Computed values

compound; symmetry; system; theory; remark; result; experimental value
ZrBrCl; #129; -; PET-OMat-S (machine-learned potential); -; average volume per atom 24 Å³ per atom; -
Au4PbSnP4; #38; -; DFT (PBE); -; average volume per atom 21 Å³ per atom; -
TiVFe2; P4/mmm; -1% biaxial strain in the (001) plane; DFT (PBEsol); -; "a 2.836 Å; lattice parameter c 5.852 Å; calculated density 7.425 g/cm^3; average nearest-neighbour interatomic distance 2.464 Å; minimum first-shell distance around Fe 2.446 Å; longest Fe bond length in the first coordination shell 3.053 Å"; -
C3Ge2Si; #156; -; GFN1-xTB (tight binding); -; average volume per atom 12 Å³ per atom; -
In3Ga3Al2As8; #156; (0001) biaxial strain, ε = -1.2%; PET-OMat-S (machine-learned potential); -; average volume per atom 25 Å³ per atom; -
CuSbS2; #15; -; DFT (PBE); -; calculated band gap 1.0 eV; CuSbS2 (Pnma): optical gap = 1.4 eV (taken as an indirect edge, at an unstated temperature, by diffuse reflectance, on a powder)
alpha-Ga2O3; -; (0001) biaxial strain, ε = -1.6%; GFN1-xTB (tight binding); -; average volume per atom 10 Å³ per atom; unstrained Ga2O3 (C2/m): volume = 10.44 Å³/atom (273 K, diffraction)
GaAlO3; #155; (10-10) biaxial strain, ε = -2.4%; HSE06@PBE; -; calculated direct gap E_g,dir 5.776 eV; GaAlO3 (alloy, R-3c): band gap = 6.45 eV (film, XPS energy-loss onset)
NbMnB4; #47; -; DFT (r2SCAN); -; "average DOS within approximately ±0.4 eV of the Fermi level 0.332 states/eV per atom; maximum site-projected spin moment 3.059 μB"; -
delta3-MoN; -; (0001) biaxial strain, ε = -1%; PET-MAD-S 1.6 (machine-learned potential); -; "E(ε) − E(0) 2.734 meV/atom; average in-plane stress (tensile positive) -4.428 GPa"; -
HfS2; #29; -; PBE0@PBE; -; calculated band gap 2.6 eV; HfS2 (1T octahedral layered, P-3m1): band gap = 1.96 eV
MgLiP; #189; -; WC; doubtful: the gap is so narrow that the bands may be inverted; harmonic mean of the directional hole effective masses 0.323 m_e; -
KBaI3; #148; -; PBEsol+D3; doubtful: it includes the strain energy of another functional's geometry; formation energy from the elements -1.9 eV per atom; -
ordered Bi2Te1.5Se1.5; -; free-standing 2D crystal, +0.75% in-plane biaxial strain; MACE-MPA-0 (machine-learned potential); -; "E(ε) − E(0) 0.784 meV/atom; mean normal membrane stress (tension positive) 0.507 N/m"; -
LaYPt4Si4; #65; -; optB88-vdW; -; average DOS within approximately ±0.2 eV of the Fermi level 0.365 states/eV per atom; -
Ba2TiSnO6; #25; (001) biaxial strain, ε = -1.5%; rigid-ion Morse (force field); doubtful; average volume per atom 13 Å³ per atom; -